Li3PO4 (I-42m) was studied in SCAN+rVV10, where its mean atomic volume equals 9.4 Å³/atom. Experimentally, Li3PO4 (Pnma) has a volume of 9.83 Å³/atom (diffraction).